{"formula": "ZnSiO₃ (zinc metasilicate)", "sg": "R32", "xc": "DFT-LDA", "mean electron mass [m_e]": 0.33}
{"formula": "hcp ruthenium metal", "sg": "P6₃/mmc", "xc": "GFN1-xTB (tight binding)", "volume [Å³/atom]": 14, "experimental value": "volume 13.55 Å³/atom (diffraction)"}
{"formula": "GaB₂P₃", "sg": "I4̄m2", "xc": "DFT (PBE)", "calculated band gap [eV]": 0.5}
{"formula": "TiMoS₂Te₂", "sg": "P6̄m2", "case": "+1.5% biaxial strain in the (0001) plane", "xc": "r2SCAN+rVV10", "density of states within about 0.2 eV of the Fermi level [states/eV per atom]": 0.563, "spin polarisation near the Fermi level [%]": 48.24, "largest spin moment on one atom [μB]": 0.232}